Q: What does PBEsol give for a 2D form of VSe2 (vanadium(IV) selenide) (biaxial strain ε∥ = +0.5%) (remark: not the ground state; doubtful)?
A: The density of states within about 0.2 eV of the Fermi level is 0.700 states/eV per atom, the spin polarisation near the Fermi level is -11.45 % and the largest spin moment on one atom is 0.307 μB.

Q: What does r²SCAN give for Mg2CdZn3O6 (magnesium cadmium zinc oxide) [Pmmm] (biaxial ε∥ = -0.8%, (001) plane)?
A: The lattice constant a is 3.030 Å, the lattice constant b is 4.351 Å, the lattice constant c is 9.266 Å, the density is 6.160 g/cm³, the mean distance to the nearest neighbour is 2.110 Å and the shortest distance from O to its first shell of neighbours is 2.075 Å.

Task: estimate the LDA result for Pb2SnHfO6 [P4/mmm].
Answer: formation energy -2.24 eV per atom

Task: estimate the PBE result for TiGeSi [F222].
Answer: density of states within about 0.2 eV of the Fermi level 0.374 states/eV per atom

Task: estimate the TPSS result for TiFe6Si6 (titanium iron silicide) [Cmmm] (remark: doubtful).
Answer: net magnetic moment 0.00 μB per atom

Q: What does MACE-MPA-0 (machine-learned potential) give for TiZr2O6 (titanium zirconium oxide) [Immm] (under an applied pressure of 1.5 GPa)?
A: The volume is 10.7 Å³ per atom.

Task: estimate the rev-vdW-DF2 result for Ti4S3Se4Te [P3m1].
Answer: density 4.708 g/cm³, mean distance to the nearest neighbour 2.521 Å, lattice constant a 3.451 Å, lattice constant c 25.00 Å and mean distance from the Ti site to its 6 nearest neighbours 2.553 Å

Q: What does Stillinger-Weber (force field) give for CdZnS2 (cadmium zinc sulfide) [P3m1] (+2% [0001] uniaxial strain)?
A: The volume is 22.4 Å³ per atom.

Q: What does PBE give for TaNbV2N4 (tantalum niobium vanadium nitride) [Pm] (-1.5% [100] uniaxial strain)?
A: The longest distance from V to its first shell of neighbours is 2.246 Å and the mean transverse strain is 0.349 %.

Q: What does PBEsol give for NaLiTa2O4 [P-3m1]?
A: The volume is 10.1 Å³ per atom.

Q: What does PBE give for ZrTi3S8 (zirconium titanium sulfide) [C222] (biaxial ε∥ = -0.5%, (001) plane)?
A: The theoretical band gap is 0.00 eV.

Task: estimate the GFN1-xTB (tight binding) result for W5S6Se4 [Cm] (-2.4% (001) biaxial strain, out-of-plane dimension fixed).
Answer: hole mass (harmonic mean over directions) 0.601 m_e, energy relative to the unstrained cell 11.18 meV/atom and mean in-plane stress, positive in tension -4.607 GPa

Q: What does r²SCAN give for face-centered cubic beryllium (remark: doubtful: it includes the strain energy of another functional's geometry)?
A: The energy relative to the hcp structure is 81.93 meV/atom.

Q: What does PET-OMAD-S (machine-learned potential) give for Ge3Si3N8 [P3] (biaxial ε∥ = +3%, (11-20) plane)?
A: The volume is 11.9 Å³ per atom.

Q: What does HSE06 give for CdHgTe2 (cadmium mercury telluride) [P3m1]?
A: The theoretical smallest direct gap is 0.303 eV.

Q: What does PBE give for ScN [P-6m2]?
A: The volume is 11.8 Å³ per atom.
As measured, ScN (Fm-3m) has a volume of 10.94 Å³/atom (diffraction).

Task: estimate the PET-MAD-S 1.6+D3(BJ) (machine-learned potential) result for 33R-carborundum (-0.5% [1-100] uniaxial strain).
Answer: energy relative to the unstrained cell 0.327 meV/atom and uniaxial stress, positive in tension -2.110 GPa

Q: What does LDA give for the Mg-Ag-In compound Mg2Ag3In3 [P-6m2] (biaxial ε∥ = +2.4%, (0001) plane)?
A: The density of states within about 0.2 eV of the Fermi level is 0.280 states/eV per atom, the energy relative to the unstrained cell is 7.298 meV/atom and the mean in-plane stress, positive in tension is 2.448 GPa.

Task: estimate the r²SCAN result for chalcopyrite silver aluminum ditelluride (biaxial ε∥ = -0.8%, (001) plane).
Answer: mean electron effective mass 0.13 electron masses

Task: estimate the HSE06@PBE result for LaYAl2O6 (lanthanum yttrium aluminum oxide) [R32].
Answer: theoretical smallest direct gap 6.739 eV

Q: What does PBE give for TiBiFe2O6 (titanium bismuth iron oxide) [R3] (+1.12% shear deformation between [11-20] and [0001]) (remark: not the ground state)?
A: The density of states within about 0.2 eV of the Fermi level is 0.565 states/eV per atom, the spin polarisation near the Fermi level is -99.98 %, the largest spin moment on one atom is 3.812 μB, the energy relative to the unstrained cell is 0.189 meV/atom and the shear stress is 0.447 GPa.

Task: estimate the PBEsol result for Al3AgSn [Cm].
Answer: density 5.498 g/cm³, mean distance to the nearest neighbour 2.808 Å, lattice constant a 5.244 Å, lattice constant b 3.046 Å, lattice constant c 11.68 Å and β of the conventional cell 95.33 °

Task: estimate the revPBE result for NiCoSi (nickel cobalt silicide) [F-43m].
Answer: theoretical band gap 0.00 eV

Task: estimate the PET-OMAD-S+D3(BJ) (machine-learned potential) result for MoSSe [P-3m1] (ordered P-3m1 structure with 10% unlike-atom pairs).
Answer: volume 17.5 Å³ per atom

Task: estimate the PBE result for MgZnO2 (magnesium zinc oxide) [P3m1] (biaxial ε∥ = +0.5%, (0001) plane).
Answer: strain normal to the (0001) plane -0.535 %

Task: estimate the TPSS result for cubic perovskite lead(II) zirconate.
Answer: bulk modulus 165 GPa
Experimentally, PbZrO3 (orthorhombic perovskite, Pbam) has a bulk modulus of 154 GPa.

Task: estimate the PBE result for the W-Mo compound W5Mo2 [I4/mmm].
Answer: density of states within about 0.2 eV of the Fermi level 0.516 states/eV per atom

Q: What does GW (G₀W₀@PBE) give for 2H-CuInO2 [P63/mmc] (+3.6% biaxial strain in the (0001) plane)?
A: The theoretical band gap is 1.20 eV.

Q: What does PBE give for InNaO (indium sodium oxide) [P4/mmm] (biaxial ε∥ = +2.25%, (110) plane)?
A: The density of states within about 0.2 eV of the Fermi level is 0.229 states/eV per atom, the energy relative to the unstrained cell is 6.790 meV/atom and the mean in-plane stress, positive in tension is 2.756 GPa.

Q: What does PBE give for Ge2Si3O10 [C2] (biaxial ε∥ = -0.5%, (001) plane)?
A: The volume is 21.6 Å³ per atom.

Q: What does SevenNet-0 (machine-learned potential) give for ScAlO3 (scandium orthoaluminate) [C2/m] (remark: without LO-TO splitting)?
A: The highest zone-center phonon frequency is 743 cm⁻¹.

Task: estimate the PET-OMAD-S (machine-learned potential) result for PbSnSTe [R3m] (under an applied pressure of 2 GPa).
Answer: volume 27.2 Å³ per atom